First-principles data

Within PBE, Ti5Ga4 (space group P63/mcm, hexagonal) is found to have a mean atomic volume of 16.2 Å³ per atom. In the lab, it shows a volume of 16.21 Å³/atom (diffraction). MgReO3 (space group R3c, rhombohedral) was studied in r2SCAN, where its ΔH_f equals -2.06 eV atom⁻¹. Within r2SCAN, SrYb (space group Fd-3m) is found to have a modulus of rigidity (G) of 8 GPa and a modulus of elasticity in tension of 20 GPa. NaBiO2 (space group C2/c, monoclinic) was studied in r2SCAN, where its density equals 7.06 g/cm3, its decomposition energy (negative if stable) equals -19 meV/atom and its cohesive energy per atom equals 3.74 eV atom⁻¹.